Task: estimate the PET-OMat-S (machine-learned potential) result for niccolite (NiAs).
Answer: average volume per atom 14.4 Å³ per atom
Experimentally, it has a volume of 14.07 Å³/atom (diffraction).

Task: estimate the GGA-PBEsol result for GdRu2Si2 in I4/mmm.
Answer: average volume per atom 16.4 Å³ per atom

Task: estimate the HSEsol result for a 2D form of TiSnS4 (in-plane strain: +2.4%, biaxial).
Answer: computed electronic band gap 0.87 eV

Task: estimate the rev-vdW-DF2 result for SnTe in Cmcm (-1% [100] uniaxial strain) (remark: doubtful).
Answer: mean density of states in a window of roughly ±0.2 eV centred on EF 0.030 states/eV per atom

Task: estimate the MACE-MPA-0 (machine-learned potential) result for InScO3 in C2/m.
Answer: lowest zone-center optical phonon frequency (negative if imaginary) 46.31 cm⁻¹

Q: What does PET-OMAD-S (machine-learned potential) give for CdSn2O3 in C2/m (+1.2% uniaxial strain along [010])?
A: The average volume per atom is 17.7 Å³ per atom.

Task: estimate the GGA-PBEsol result for Lu4ZrO4Se4 in C2/m (remark: doubtful: it includes the strain energy of another functional's geometry).
Answer: formation energy per atom -2.78 eV/atom

Task: estimate the GGA-PBEsol result for SnGe2O6 in C222 (pressurized to 8 GPa).
Answer: computed minimum vertical band gap 1.922 eV